In4GaAs5 (space group Imm2) | LDA | V/N 26.5 Å3/atom
ZrHO (space group F-43m, No. 216) | PBE | V/N 10.6 Å3/atom
In4AlGaPAs5 (space group Cm) | PBE | V/N 27.2 Å3/atom
Pa4S7O (space group P-43m, No. 215) | MACE-MPA-0 (machine-learned potential) | V/N 21.9 Å3/atom
Sc3AlN4 (space group Pm-3m) | MACE-MPA-0 (machine-learned potential) | V/N 10.9 Å3/atom
SnMgO3 (space group C2/m, No. 12) | rigid-ion Morse (force field) | V/N 12.3 Å3/atom
Zn2HgCd2SeS4 (space group Cm, No. 8) | PBEsol | V/N 23.6 Å3/atom
GaBSb2 (space group P-4m2, No. 115) | PET-OMat-S (machine-learned potential) | V/N 23.8 Å3/atom
Li3AgH4F8 (space group R-3m) | PBEsol | V/N 9.9 Å3/atom
IrCoGeSi (space group P21) | PBE | V/N 13.1 Å3/atom
Si5C3 (space group P-43m, No. 215) | non-SCC DFTB+LJ (tight binding) | V/N 16.1 Å3/atom
Sr3ZrHf2O9 (space group Cmmm) | PBEsol | V/N 13.9 Å3/atom
PtTe2 (space group P-3m1) | PET-MAD-S 1.6 (machine-learned potential) (remark: doubtful: it relaxed to a cell whose proportions differ from the given one's by over 8%) | V/N 26.5 Å3/atom; vs observed: volume = 24.43 Å³/atom (diffraction)
Hf2ZrWO8 (space group P-4m2) | LDA | V/N 10.3 Å3/atom
Ca2SeTe (space group R3m) | PET-OMat-S+D3(BJ) (machine-learned potential) | V/N 38.5 Å3/atom
InAlN2 (space group P-4m2, No. 115) | PBEsol | V/N 12.8 Å3/atom
rock-salt TiN | GFN1-xTB (tight binding) | V/N 9.2 Å3/atom; vs observed: volume = 9.51 Å³/atom (diffraction)
thortveitite-type V2Cd2O7 | PBE | V/N 14.6 Å3/atom; vs observed: V2Cd2O7 (P-1): volume = 12.79 Å³/atom (296 K, diffraction)
VZr2N3 (space group P-3m1, No. 164) | PET-OMat-S (machine-learned potential) | V/N 11.1 Å3/atom
AlGa4P2N3 (space group Cm, No. 8) | PBE | V/N 14.8 Å3/atom
PdPtSi4 (space group R-3m, No. 166) | PBE | V/N 15.7 Å3/atom
HgInGaTe4 (space group I-4) | SCAN | V/N 33.4 Å3/atom
Mg2CaLi (space group P4/mmm, No. 123) | PET-MAD-S 1.6 (machine-learned potential) | V/N 25.9 Å3/atom
α-quartz GeO2 | PBE | V/N 14.2 Å3/atom; vs observed: volume = 13.53 Å³/atom (diffraction)